| Formula | Space group | System | Functional | Volume [Å³ per atom] | observed |
|---|---|---|---|---|---|
| ordered BaZr0.5Ti0.5O3 | Fm-3m | P = 20 GPa | rigid-ion Morse (force field) | 12.5 | - |
| InS | I4/mcm | - | MACE-MPA-0 (machine-learned potential) | 27.0 | InS (Pnnm): volume 23.29 Å³/atom (diffraction) |
| TaZrPt2Te8 | P2/m | - | DFT-PBEsol | 26.7 | - |
| CuO2 | Cmcm | P = 20 GPa | DFT (LDA) | 7.9 | CuO2 (Fmmm) at ambient pressure: volume 18.93 Å³/atom (diffraction) |